Compound & Symmetry & Case & Method & Calculated band gap [eV] & measured \\
\hline
wurtzite CdSe & - & (11-20)-plane biaxial strain: +1.6% & r2SCAN meta-GGA & 0.97 & unstrained CdSe (hexagonal, P63mc): band gap = 1.74 eV \\
L12 Pd3Mn & Pm-3m & - & DFT (PBEsol) & 0.00 & - \\
WMoS2Se2 & P-6m2 & uniaxial strain ∥ [1-100]: +1% & GW (G0W0@PBE) & 1.00 & WMoS2Se2 (alloy, P63/mmc): optical gap = 1.74 eV (nanostructure, UV-Vis absorbance) \\
Zr2GeSiO8 & I-4 & - & HSE06@PBE & 6.32 & - \\
Sn6C5 & C2/m & - & DFT (PBE) & 0.00 & - \\
PdSe2 & Pa-3 & uniaxial strain ∥ [001]: -1.2% & rev-vdW-DF2 & 0.00 & unstrained PdSe2 (layered pentagonal, Pbca): band gap = 0.49 eV (300 K, photoconductor spectral response) \\
AgOsCa2O6 & Fm-3m & - & rVV10 & 0.00 & - \\
LaLuAl2O6 & Pmma & -3.6% biaxial strain in the (010) plane & PBE0@PBE & 6.37 & - \\
La2NiTi3O10 & I-4m2 & - & DFT (PBE) & 0.00 & - \\
YScO3 & P2/m & (001)-plane biaxial strain: -0.5% & DFT-LDA & 3.41 & YScO3 (phase not stated): band gap = 5.8 eV (film, co-sputtered on Ge) \\
GeCo & Pm-3m & ferromagnetic & r2SCAN meta-GGA & 0.00 & GeCo (P213): band gap = 0 eV (metallic, no gap) \\
AuAg3 & Cmmm & uniaxial strain ∥ [001]: +3% & WC & 0.00 & - \\